Formula  Symmetry  System  Method  Mean atomic volume [Å³/atom]  lab value
BaPd4O8  R-3m  -  HSE06  16.0  -
rhombohedral Zn2V3MnO8  R-3m  -0.75% biaxial strain parallel to (0001)  MACE-MPA-0 (machine-learned potential)  11.2  -
trigonal ZrVS2Se2  P-3m1  -2% biaxial strain parallel to (0001)  rev-vdW-DF2  20.5  -
tetragonal In6GaBi  P4/mmm  -1.5% biaxial strain parallel to (100)  GGA-PBEsol  25.3  -
orthorhombic V2Cu3Pd3  Fmmm  -  r2SCAN+rVV10  13.5  -
tetragonal Zr3MoC4  I4/mmm  -  r2SCAN+SOC  12.3  -
rhombohedral LaCuN3  R-3m  -  GGA-PBEsol  11.5  -
tetragonal LuZrN2  P4/mmm  -  LDA  11.9  -
orthorhombic ZrPdSi  Pnma  -  MS0  16.2  -
trigonal AgNa2Cl3  P-3m1  -  r²SCAN  21.8  -
rhombohedral CoAgBi6  R-3  -  LDA  26.5  -
Mg3SSe2  Immm  -  r²SCAN  19.4  -
tetragonal Mn8Ge  I4/mmm  +0.8% biaxial strain parallel to (001)  PET-OMat-S (machine-learned potential)  11.3  -
monoclinic C2H4N2Te2  P21/c  -  rVV10  15.9  -
monoclinic PtI2Br  C2/c  +1% biaxial strain parallel to (001)  MACE-MPA-0 (machine-learned potential)  35.8  -
rhombohedral Sb2Se2Te  R-3m  uniaxial [0001] strain of +1%  HSE06+D3  28.9  unstrained Sb2Se2Te (R3m): volume 28.79 Å³/atom (diffraction)
tetragonal RuNi6Cu  P4/mmm  -  r²SCAN  11.1  -
trigonal AsS2  P-3m1  -  r2SCAN+rVV10  20.1  -
rhombohedral Ga2B2N3As  R3m  -  GGA-PBEsol  10.6  -
rhombohedral LuInSe2  R3m  -  r²SCAN  27.6  -
trigonal Ga3AlNAs3  P3m1  -  GGA-PBEsol  19.8  -
K3AlF6  I4/m  -  HSE06  15.8  -
tetragonal La2SnN2Se2  I4/mmm  -  r²SCAN  20.0  -
monoclinic La3In4Ge2  C2/m  +3% biaxial strain parallel to (001)  GGA-PBEsol  28.0  -